crystal  symmetry  case  functional  remark  result  experiment
MnO2  Pa-3, #205  ISPIN = 1  PBEsol  doubtful  density of states within about 0.4 eV of the Fermi level 1.123 states/eV per atom  -
Li6PAs  P-6m2  +3% biaxial strain in the (10-10) plane  PET-MAD-S 1.6 (machine-learned potential)  -  energy relative to the unstrained cell 8.032 meV/atom; mean in-plane stress, positive in tension 2.632 GPa  -
In4Al2B2Sb3As5  C2  -  LDA  -  energy relative to the Amm2 order -1.295 meV/atom  -
ordered Sn0.5Si0.5  Pmma, #51  -  RPBE  -  density of states within about 0.2 eV of the Fermi level 0.124 states/eV per atom  -
TiSiC2  P3m1, #156  -  MACE-MPA-0 (machine-learned potential)  -  elastic constant C44 50.63 GPa  -
Zr5Te4  I4/m, #87  -  MACE-MPA-0 (machine-learned potential)  -  volume 25.6 Å³ per atom  volume = 24.74 Å³/atom (293 K, diffraction)
TiSnO4  Cmmm, #65  -  PBE  -  volume 11.7 Å³ per atom  -
GeSi2N4  Cc, #9  -  GFN1-xTB (tight binding)  -  volume 10.9 Å³ per atom  -
EuPtCl4  Pbcn, #60  -  PBE+U  -  theoretical gap between filled and empty bands at the mesh's k-points, which can be wider than the band gap (0 if under 0.1 eV) 1.37 eV  -
MgCd2SnO4  Amm2, #38  ε_[010] = -1%, uniaxial  PBE+D3(BJ)  -  volume 14.8 Å³ per atom  -
Au3CuSn4  P2/m  -  r²SCAN  -  shortest distance from Sn to its first shell of neighbours 2.753 Å; longest distance from Sn to its first shell of neighbours 2.981 Å  -
cassiterite (SnO2)  -  (001) biaxial strain, ε = +1.6%  rigid-ion Morse (force field)  -  volume 12.2 Å³ per atom  unstrained SnO2 (P42/mnm): volume = 11.92 Å³/atom (diffraction)